Simulation summary

crystal  space group  case  method  remark  result  observed
Tl2ZnSiP4  I-42m  -  MACE-MPA-0+D3(BJ) (machine-learned potential)  -  lowest zone-center optical phonon frequency (negative if imaginary) 60.23 cm-1  -
Rb4SSe  P4/mmm  (001) plane strained biaxially by +1%  HSE03+SOC  -  calculated band-gap energy 2.47 eV  -
Mg2NBr  R3m  -  PET-OMat-S (machine-learned potential)  -  formation enthalpy -0.98 eV atom⁻¹  -
HfSiC2  P63mc  -  PBEsol  -  calculated band-gap energy 0.97 eV  -
BeLiP  P4/nmm  uniaxially strained by -0.75% along [001]  PBEsol  -  cell length a 3.585 Å; unit-cell parameter c 5.907 Å; ρ 2.053 g/cm^3; average nearest-neighbor distance 2.321 Å; minimum first-shell coordination distance d_min of P 2.215 Å; longest P bond length in the first coordination shell 2.215 Å  unstrained BeLiP (anti-PbFCl type, P4/nmm): density 1.98 g/cm³; unstrained BeLiP (P4/nmm): a = 3.617, c = 6.032 Å
Cd2ZnSe3  P3m1  uniaxially strained by -1% along [0001]  PET-OMAD-S (machine-learned potential)  -  lowest zone-center optical phonon frequency (negative if imaginary) 22.66 cm-1  -
In2MnZr6  P-62m  -  PBEsol  without LO-TO splitting  highest optical phonon frequency at Γ 233 cm-1  -
C  Fd-3m  [001], [110] shear strain component = +2.25%  LDA  without LO-TO splitting  highest optical phonon frequency at Γ 1352 cm-1  unstrained C (diamond, Fd-3m): highest zone-centre phonon 1332 cm⁻¹ (single crystal, Raman)